Calculated properties

Q: What does PBE+D4+U give for CdInAlO$_{4}$ in #160?
A: The volume is 12.4 Å³ per atom.

Task: estimate the DFT-PBEsol result for RuAlN$_{2}$ in #115.
Answer: mass per unit volume 6.006 g/cm^3, average nearest-neighbour interatomic distance 1.891 Å, cell parameter a 2.930 Å, unit-cell parameter c 5.027 Å and mean distance between the ruthenium site and the 4 closest atoms 2.016 Å

Task: estimate the DFT (r2SCAN) result for TiAgAl in #107.
Answer: volume 16.3 Å³ per atom

Task: estimate the HSE06@PBE result for zinc telluride in #216 (at 4.5 GPa).
Answer: calculated direct band gap 2.633 eV
Measurements on ZnTe (F-43m) at ambient pressure find a band gap of 2.26 eV.

Q: What does DFT-PBEsol give for VNbN$_{2}$ in #187 (remark: doubtful)?
A: The phonon contribution to the basal-plane electrical resistivity at room temperature is 26.98 μΩ-cm, the phonon-limited resistivity along the c axis at room temperature is 44.80 μΩ-cm, the λ is 0.099 and the mean free path l$_{e}$ of conduction electrons at room temperature is 19.78 nm.

Q: What does PBEsol on HSE06 bands with spin–orbit coupling give for inverse perovskite Sr$_{3}$NSb?
A: The 300 K electron mobility averaged over x, y and z is 142.4 cm²/Vs and the p-type carrier mobility at room temperature (orientational average) is 148.3 cm²/Vs.

Task: estimate the DFT-PBEsol result for VTaCO in P-6m2.
Answer: mass per unit volume 9.372 g/cm^3, average nearest-neighbour interatomic distance 2.043 Å, cell parameter a 3.539 Å, unit-cell parameter c 4.246 Å and mean distance between the oxygen site and the 5 closest atoms 2.075 Å

Q: What does PET-OMat-S (machine-learned potential) give for willemite-II silicon nitride in #220?
A: The volume is 9.8 Å³ per atom.
Experiment gives Si3N4 (P63/m) a volume of 10.42 Å³/atom (diffraction).

Q: What does DFT-PBEsol give for WGeSi in #43?
A: The E$_{form}$ is -0.08 eV atom⁻¹.

Q: What does DFT-PBE give for TiHfCAs in #123?
A: The electronic DOS in a window of about ±0.2 eV centered on the Fermi energy is 0.425 states/eV per atom and the mean Fermi velocity ⟨v$_{F}$⟩ is 5.341 10⁵ m/s.

Q: What does DFT-PBEsol give for ilmenite-type magnesium metagermanate?
A: The Debye characteristic temperature from elastic data is 697.0 K.

Q: What does DFT-PBEsol give for NiAs-type nickel monosulfide (at 15 GPa) (remark: doubtful)?
A: The λ is 0.674.

Task: estimate the PET-OMAD-S (machine-learned potential) result for ZrSc$_{3}$Ru$_{4}$ in #229.
Answer: transverse wave speed c$_{T}$ in a polycrystalline solid 2.693 km/s and Debye characteristic temperature from elastic data 356.4 K

Task: estimate the GW (G0W0 from PBE) result for ordered Al$_{0.5}$In$_{0.5}$P in #115.
Answer: calculated E$_{gap}$ 2.08 eV
When Al0.5In0.5P (alloy, F-43m) is measured, the smallest direct gap is 2.61 eV (film, 6e+17 carriers per cm³, p-type cladding layer in laser structure, photoreflectance).

Task: estimate the PBE+D3(BJ) result for GaBNAs in #187.
Answer: calculated E$_{gap}$ 0.00 eV

Task: estimate the MEAM (force field) result for L1₁-ordered PtCu ((0001)-plane biaxial strain: +3%, cell clamped out of plane) (remark: without LO-TO splitting).
Answer: top zone-centre optical mode 145 cm-1

Q: What does hybrid DFT (HSE06) give for antifluorite magnesium germanide (at 1.5 GPa)?
A: The calculated direct band gap is 1.945 eV.
Experiment gives Mg2Ge (Fm-3m) at ambient pressure a smallest direct gap of 1.64 eV.

Q: What does GFN1-xTB (tight binding) give for In3BP4 in P-43m?
A: The volume is 22.4 Å³ per atom.

Task: estimate the DFT-PBEsol result for diyttrium carbide in #166 (-3% [0001] uniaxial strain) (remark: doubtful).
Answer: product of resistivity and electron mean free path along the c direction 31.15 10⁻¹⁶ Ω m²

Task: estimate the DFT-PBEsol result for ordered Sn$_{0.5}$Ge$_{0.25}$Si$_{0.25}$ in #115 (+3% [001] uniaxial strain).
Answer: K$_{0}$ 53 GPa

Task: estimate the PET-MAD-S 1.6 (machine-learned potential) result for Al$_{4}$AsBi$_{3}$ in #115.
Answer: minimum optical phonon frequency ω$_{min}$ at the Γ point (imaginary modes negative) 47.37 cm-1

Task: estimate the DFT (LDA) result for CsCl-type MgPd in #221 (remark: doubtful).
Answer: mean Fermi velocity ⟨v$_{F}$⟩ 6.183 10⁵ m/s

Q: What does DFT (r2SCAN) give for cubic perovskite potassium vanadium trifluoride (remark: not the ground state)?
A: The minimum optical phonon frequency ω$_{min}$ at the Γ point (imaginary modes negative) is 107.4 cm-1.

Q: What does DFT-PBEsol give for ordered Mg$_{0.5}$Zn$_{0.5}$O in #141?
A: The E$_{form}$ is -2.11 eV atom⁻¹.

Q: What does PW91 give for NbIr in #51 (with the lattice vectors of WIr) (remark: doubtful)?
A: The mean Fermi velocity ⟨v$_{F}$⟩ is 4.500 10⁵ m/s.

Task: estimate the DFT-PBE result for ordered Al$_{0.5}$In$_{0.5}$N in #166.
Answer: calculated E$_{gap}$ 1.68 eV
Experiment gives Al0.5In0.5N (alloy, wurtzite, P63mc) an optical gap of 2.56 eV (film, sputtered on sapphire, degenerate n-type 10^20-10^21 cm-3, Burstein-Moss shifted).

Q: What does DFT-PBEsol give for half-Heusler MgNiBi in #216?
A: The K$_{0}$ is 76 GPa.

Task: estimate the MACE-MPA-0 (machine-learned potential) result for titanium(II) sulfide in #187.
Answer: volume 15.0 Å³ per atom
Experimentally, TiS (R-3m) has a volume of 14.86 Å³/atom (diffraction).

Task: estimate the DFT (LDA) result for TiCoBi in #216.
Answer: minimum optical phonon frequency ω$_{min}$ at the Γ point (imaginary modes negative) 211.5 cm-1

Task: estimate the GW (G0W0 from PBE) result for fluorite calcium fluoride (+2% (111) biaxial strain).
Answer: calculated E$_{gap}$ 10.47 eV
Experimentally, unstrained CaF2 (Fm-3m) has a band gap of 12.0 eV (298 K).

Task: estimate the DFT (LDA) result for YScGaN$_{3}$ in #156 (remark: doubtful: it includes the strain energy of another functional's geometry).
Answer: E$_{form}$ -1.72 eV atom⁻¹

Task: estimate the DFT (r2SCAN) result for ordered Sc$_{0.5}$Al$_{0.5}$N in #123 (remark: doubtful: it includes the strain energy of another functional's geometry).
Answer: enthalpy of mixing ΔH$_{mix}$ from the Fm-3m end members ScN and AlN 218.8 meV atom⁻¹